| crystal | space group | case | theory | result | experiment |
|---|---|---|---|---|---|
| In2B2PAs3 | Cm | (010) surface, 3.7 Å thick layer | HSE12s | IP 5.70 eV | - |
| SrY2Sn9 | P4/mmm | - | HSE06 | N(E) within ~0.4 eV of E_F 0.415 states/eV per atom | - |
| BaMn2Sn2 | I4/mmm | neutral Sn-on-Mn antisite, 25-atom cell, from the pure elements | PET-OMat-S (machine-learned potential) | energy of formation -0.14 eV | - |
| Cd6ZnS7 | I-4m2 | neutral V(S) center (site 1 of 4), 28-atom cell, chemical potentials of the pure elements | HSE06 | energy of formation 2.91 eV | - |
| nickel diphosphide | Pnnm | Cu(Ni) center, site fraction 1/8 | PET-OMat-S (machine-learned potential) | substitution energy 1.56 eV | - |
| Sr2CaSe3 | Cmcm | - | r2SCAN0 | theoretical bandgap 3.56 eV | - |
| PdBiAs | P213 | - | PET-MAD-S 1.6 (machine-learned potential) | lowest q = 0 optical phonon frequency ν_opt (minus sign if imaginary) 48.52 cm⁻¹ | - |
| Ag2In2S3Te | C2 | - | HSE06 | lattice parameter a 13.08 Å; length of lattice vector b 6.010 Å; cell length c 6.138 Å | - |
| SrAlSiH | - | (11-20)-cut slab, thickness ≈ 8 Å, Cl substituted for the outermost H | HSE06 | IP 4.61 eV | - |
| Cs2NaTlF6 | Fm-3m | - | r2SCAN | lattice parameter a 8.992 Å | a = 8.995 Å (quoted from Schneider and Hoppe's 1970 synthesis paper) |
| SrGaF5 | C2/c | O(F) center (site 3 of 3), site fraction 1/20 | r2SCAN | net spin magnetisation per cell 1 Bohr magnetons; maximum local spin moment 0.832 Bohr magnetons | - |
| Ba3Sr2Nb4O15 | P3m1 | - | r2SCAN | electron effective mass 0.95 m_0 | - |